r2SCAN predicts that CaO6PbTi2 (P4/mmm) has a mean atomic volume of 11.9 Å³/atom. PBE gives MgO4SnZn2 (P3m1) a directionally averaged hole effective mass (harmonic mean) of 1.038 m₀. LDA predicts that GeSSe (P3m1) (+2% strain along [11-20], no Poisson relaxation) has a density of states within about 0.2 eV of the Fermi energy of 0.213 states/eV per atom, a strain-induced change in total energy of 3.192 meV atom⁻¹ and a uniaxial stress (tension positive) of 2.499 GPa. LDA predicts that A7 antimony (remark: doubtful) has a density of states within about 0.4 eV of the Fermi energy of 0.161 states/eV per atom. LDA (VWN) gives L1₀-ordered AgAu (biaxial ε_∥ = +0.5%, (100) plane) a density of states within about 0.2 eV of the Fermi energy of 0.249 states/eV per atom and a Fermi-surface average of v_F of 11.39 10⁵ m/s. Experimentally, Cu2ZnSnSe4 (I-42m) at ambient pressure has a volume of 22.93 Å³/atom (diffraction). PBEsol gives stannite CZTSe (at a pressure of 2 GPa) a mean atomic volume of 22.1 Å³/atom. PBE gives Dy2La3CoPb3 (P63/mcm) a unit-cell parameter a of 9.541 angstrom and a c of 6.842 angstrom. rVV10 gives TaNbS4 (P-6m2) (+1.6% biaxial strain in the (0001) plane) a mean atomic volume of 20.2 Å³/atom.